First-principles data

We ran PBE+D3(BJ) on Cu2ZnCl6 (C2/m) and found that its mass density is 3.634 g cm⁻³, its average nearest-neighbor distance is 2.314 Å, its a-axis length is 5.961 Å, its b is 10.88 Å, its unit cell dimension c is 5.936 Å and its conventional unit-cell parameter β is 105.9 deg.
We ran PBEsol on Cd4Mg2S3Se3 (P3m1) and found that its mass density is 4.489 g cm⁻³, its average nearest-neighbor distance is 2.534 Å, its a-axis length is 4.176 Å, its unit cell dimension c is 20.37 Å and its average distance from the Mg site to its 4 nearest neighbors is 2.538 Å.
We ran rev-vdW-DF2 on GaB3N2As2 (Pmm2) and found that its mass density is 4.180 g cm⁻³, its average nearest-neighbor distance is 1.638 Å, its a-axis length is 3.168 Å, its b is 6.368 Å, its unit cell dimension c is 5.514 Å and its average distance from the Ga site to its 2 nearest neighbors is 1.809 Å.
We ran PBE on Al3InP4 (Amm2) (ordered Ima2 structure) and found that its mass density is 2.999 g cm⁻³, its average nearest-neighbor distance is 2.402 Å, its a-axis length is 3.968 Å, its b is 7.943 Å and its unit cell dimension c is 11.23 Å.
When rhombohedral KNbO3 (R3m) (started as R3c) is calculated with PBEsol, the mass density is 4.654 g cm⁻³, the average nearest-neighbor distance is 2.070 Å, the a-axis length is 5.658 Å, the unit cell dimension c is 6.949 Å and the d_min(Nb–any atom) is 1.900 Å. Experiment gives KNbO3 (distorted perovskite, Amm2) a density of 4.62 g/cm³.
We ran PBEsol on TiWCo4 (Pmma) and found that its mass density is 11.09 g cm⁻³, its average nearest-neighbor distance is 2.427 Å, its a-axis length is 4.621 Å, its b is 4.629 Å, its unit cell dimension c is 6.545 Å and its average distance from the W site to its 16 nearest neighbors is 2.735 Å.
When CaIn2Te4 (I-4) is calculated with PBEsol, the mass density is 5.331 g cm⁻³, the average nearest-neighbor distance is 2.845 Å, the a-axis length is 7.301 Å, the unit cell dimension c is 9.118 Å and the average distance from the Ca site to its 4 nearest neighbors is 3.195 Å.
We ran PBEsol on MnSe2 (Pa-3) and found that its mass density is 7.249 g cm⁻³, its average nearest-neighbor distance is 2.400 Å, its a-axis length is 5.800 Å and its average distance from the Se site to its 4 nearest neighbors is 2.441 Å.
When Ca3BiTaO7 (I4mm) is calculated with PBE, the mass density is 4.929 g cm⁻³, the average nearest-neighbor distance is 2.109 Å, the a-axis length is 3.877 Å, the unit cell dimension c is 27.89 Å and the average distance from the Ta site to its 6 nearest neighbors is 1.967 Å.
We ran PBEsol on LiCs3BrICl2 (P4/mmm) and found that its mass density is 3.328 g cm⁻³, its average nearest-neighbor distance is 3.354 Å, its a-axis length is 7.129 Å, its unit cell dimension c is 6.708 Å and its average distance from the Li site to its 6 nearest neighbors is 3.494 Å.
We ran PBEsol on SrNb2O6 (P4/mmm) and found that its mass density is 5.009 g cm⁻³, its average nearest-neighbor distance is 2.043 Å, its a-axis length is 3.925 Å, its unit cell dimension c is 7.952 Å and its average distance from the Sr site to its 12 nearest neighbors is 2.723 Å. When SrNb2O6 (monoclinic, P21/c) is measured, the density is 5.11 g/cm³ (298 K).
We ran PBEsol on Zr3GeO8 (Cmmm) and found that its mass density is 5.525 g cm⁻³, its average nearest-neighbor distance is 1.988 Å, its a-axis length is 6.702 Å, its b is 6.722 Å, its unit cell dimension c is 6.328 Å and its average distance from the Zr site to its 6 nearest neighbors is 2.092 Å.
We ran PBE on Ga2Ni2Sn (P4/mbm) and found that its mass density is 8.148 g cm⁻³, its average nearest-neighbor distance is 2.614 Å, its a-axis length is 7.257 Å, its unit cell dimension c is 2.907 Å and its average distance from the Ga site to its 6 nearest neighbors is 2.574 Å.
When ZrO2 (Pca21) is calculated with PBEsol, the mass density is 6.080 g cm⁻³, the average nearest-neighbor distance is 2.066 Å, the a-axis length is 5.257 Å, the b is 5.050 Å, the unit cell dimension c is 5.071 Å and the average distance from the Zr site to its 7 nearest neighbors is 2.155 Å. Measurements on ZrO2 (Pca21) find a = 5.26, b = 5.068, c = 5.077 Å (diffraction, on the paper's own axes). Measurements on ZrO2 (phase not stated) find a density of 5.76 g/cm³.
We ran r2SCAN on Na2NI (P-6m2) and found that its mass density is 3.232 g cm⁻³, its average nearest-neighbor distance is 2.541 Å, its a-axis length is 4.149 Å, its unit cell dimension c is 12.88 Å and its average distance from the I site to its 6 nearest neighbors is 3.156 Å.
We ran PBE on Al3InAs4 (P-43m) (under uniaxial strain of +0.5% in the [110] direction) and found that its mass density is 4.122 g cm⁻³, its average nearest-neighbor distance is 2.512 Å, its d_min(Al–first shell) is 2.495 Å, its maximum first-shell bond length around aluminum is 2.499 Å and its average Poisson strain is -0.123 %.
We ran PBEsol on YMn3Hf3Ge6 (P6mm) and found that its mass density is 9.191 g cm⁻³, its average nearest-neighbor distance is 2.569 Å, its a-axis length is 5.522 Å, its unit cell dimension c is 8.382 Å and its average distance from the Hf site to its 10 nearest neighbors is 2.801 Å.
When Ga2O3 (R-3) is calculated with PBEsol, the mass density is 6.118 g cm⁻³, the average nearest-neighbor distance is 1.919 Å, the a-axis length is 5.035 Å, the unit cell dimension c is 13.90 Å and the average distance from the Ga site to its 6 nearest neighbors is 2.012 Å. Experimentally, Ga2O3 (corundum, R-3c) has a density of 6.44 g/cm³ (calculated from unit cell).
When CuGaTe2 (R3m) is calculated with PBEsol, the mass density is 5.986 g cm⁻³, the average nearest-neighbor distance is 2.547 Å, the a-axis length is 4.252 Å, the unit cell dimension c is 20.65 Å and the average distance from the Ga site to its 4 nearest neighbors is 2.681 Å. Experiment gives CuGaTe2 (chalcopyrite, I-42d) a density of 5.99 g/cm³.
When LuGa3 (Pm-3m) is calculated with r2SCAN, the mass density is 8.796 g cm⁻³, the average nearest-neighbor distance is 2.949 Å, the a-axis length is 4.170 Å and the average distance from the Lu site to its 12 nearest neighbors is 2.949 Å. In experiments on it, a = 4.19 Å (cubic AuCu3-type, powder X-ray diffraction).
When BaCaCd2O4 (P4/mmm) is calculated with PBEsol, the mass density is 6.091 g cm⁻³, the average nearest-neighbor distance is 2.311 Å, the a-axis length is 4.326 Å, the unit cell dimension c is 6.791 Å and the average distance from the Ba site to its 8 nearest neighbors is 2.844 Å.
When Pb3ZrSn2O9 (P-3m1) is calculated with PBE, the mass density is 8.482 g cm⁻³, the average nearest-neighbor distance is 2.217 Å, the a-axis length is 5.865 Å, the unit cell dimension c is 7.190 Å and the average distance from the Sn site to its 6 nearest neighbors is 2.070 Å.
When Ru4Sn3Si (R3) is calculated with r2SCAN, the mass density is 10.06 g cm⁻³, the average nearest-neighbor distance is 2.518 Å, the a-axis length is 7.276 Å, the unit cell dimension c is 8.518 Å and the average distance from the Sn site to its 13 nearest neighbors is 2.928 Å.
When Na2SnPbI6 (P4/mmm) is calculated with PBEsol, the mass density is 4.024 g cm⁻³, the average nearest-neighbor distance is 3.319 Å, the a-axis length is 8.700 Å, the unit cell dimension c is 6.179 Å and the average distance from the Na site to its 12 nearest neighbors is 4.356 Å.
We ran PBEsol on Na (Im-3m) and found that its mass density is 1.052 g cm⁻³. When it is measured, the density is 0.97 g/cm³ (β, bcc, 293 K).
When NbWSe4 (P-6m2) is calculated with rev-vdW-DF2, the mass density is 7.723 g cm⁻³, the average nearest-neighbor distance is 2.576 Å, the a-axis length is 3.374 Å, the unit cell dimension c is 12.93 Å and the average distance from the Se site to its 3 nearest neighbors is 2.576 Å.
We ran PBE on Cu3F2Br4 (I4/mmm) and found that its mass density is 4.319 g cm⁻³, its average nearest-neighbor distance is 2.196 Å, its a-axis length is 7.376 Å and its mean first-shell distance at the Cu site is 2.170 Å.
When tetragonal SrTiO3 (I4/mcm) is calculated with PBE, the mass density is 4.996 g cm⁻³, the average nearest-neighbor distance is 2.111 Å, the a-axis length is 5.558 Å, the unit cell dimension c is 7.898 Å and the d_min(Ti–any atom) is 1.973 Å. Measurements on it find a = 5.51, c = 7.798 Å (tetragonal, below 105 K). Measurements on SrTiO3 (Pm-3m) find a density of 5.13 g/cm³ (synthetic).
When MnCo2Pd (P4mm) is calculated with PBE, the mass density is 9.003 g cm⁻³, the average nearest-neighbor distance is 2.506 Å, the a-axis length is 2.755 Å, the unit cell dimension c is 6.787 Å and the average distance from the Pd site to its 12 nearest neighbors is 2.718 Å.
When antifluorite Na2Se (under uniaxial strain of -1% in the [001] direction) is calculated with PBE, the mass density is 2.610 g cm⁻³, the average nearest-neighbor distance is 2.956 Å, the d_min(Se–first shell) is 2.956 Å, the maximum first-shell bond length around selenium is 2.956 Å and the average Poisson strain is 0.247 %. When unstrained Na2Se (Fm-3m) is measured, the density is 2.625 g/cm³ (283 K).
We ran PBE+D3(BJ) on TiS2 (P-3m1) and found that its mass density is 3.451 g cm⁻³, its average nearest-neighbor distance is 2.409 Å, its a-axis length is 3.358 Å, its unit cell dimension c is 5.519 Å and its average distance from the Ti site to its 6 nearest neighbors is 2.409 Å. Experimentally, TiS2 (P-3m1) has a density of 3.27 g/cm³ (C6) and a = 3.4, c = 5.7 Å (1T).
We ran PBE on In2AlP2As (P3m1) and found that its mass density is 4.285 g cm⁻³, its average nearest-neighbor distance is 2.518 Å, its a-axis length is 4.151 Å, its unit cell dimension c is 10.22 Å and its average distance from the In site to its 4 nearest neighbors is 2.581 Å.